When SiS2 (I-42d) at ambient pressure is measured, the volume is 21.34 Å³/atom (diffraction).
Q: What does HSE06 give for HP3-SiS2 (P = 3 GPa)?
A: The volume per atom is 20.6 Å^3/atom.

Q: What does TPSS give for Al1 Pt1 Sr2 (R3m) ((0001) biaxial strain, ε∥ = +2.4%, ε⊥ = 0)?
A: The electronic DOS in a window of about ±0.2 eV centered on the Fermi energy is 0.855 states/eV per atom and the average Fermi velocity is 4.209 10⁵ m/s.

Q: What does r2SCAN give for Cu2 Se3 Si1 (Cc)?
A: The volume per atom is 20.7 Å^3/atom.

Task: estimate the r2SCAN+D3(BJ) result for NbW3S4Se4 (Imm2) (+1% uniaxial strain along [001]).
Answer: largest Nb–ligand distance in the first coordination shell 2.565 angstrom and average transverse strain -0.172 %